## Pt₂CuAl (space group P4/mmm)
optPBE-vdW results
remark: without LO-TO splitting
highest optical phonon frequency at Γ: 234 cm⁻¹

## ordered Zr₀.₅Ti₀.₅Te₂ (space group P2/m), applied [010]–[100] shear of +5.4%
DFT (LDA) results
remark: without LO-TO splitting
highest optical phonon frequency at Γ: 255 cm⁻¹

## SrThF6 (space group Fm-3m)
hybrid DFT (HSE06) results
remark: without LO-TO splitting
highest optical phonon frequency at Γ: 560 cm⁻¹

## AgAuIn2Bi2 (space group F222)
PET-MAD-S 1.6 (machine-learned potential) results
remark: without LO-TO splitting
highest optical phonon frequency at Γ: 139 cm⁻¹

## RbAu3Si (space group R3m), +1.5% biaxial strain in the (11-20) plane, other dimensions held
PET-OMat-S (machine-learned potential) results
remark: without LO-TO splitting
highest optical phonon frequency at Γ: 254 cm⁻¹

## LiBa4CuC2O10 (space group I-42m), +1.5% uniaxial strain along [100], other dimensions held
DFT-PBEsol results
remark: without LO-TO splitting
highest optical phonon frequency at Γ: 1438 cm⁻¹

## YCoAl₂ (space group Cmcm), with the lattice vectors of YCoIn₂
hybrid DFT (HSE06) results
remark: without LO-TO splitting
highest optical phonon frequency at Γ: 283 cm⁻¹

## CaCuO₂ (space group P4/mmm), +2% [100] uniaxial strain
SevenNet-0 (machine-learned potential) results
remark: without LO-TO splitting
highest optical phonon frequency at Γ: 571 cm⁻¹
observed: CaCuO2 (infinite-layer, P4/mmm): highest zone-centre phonon = 573 cm⁻¹ (film, 300 K, infrared reflectivity)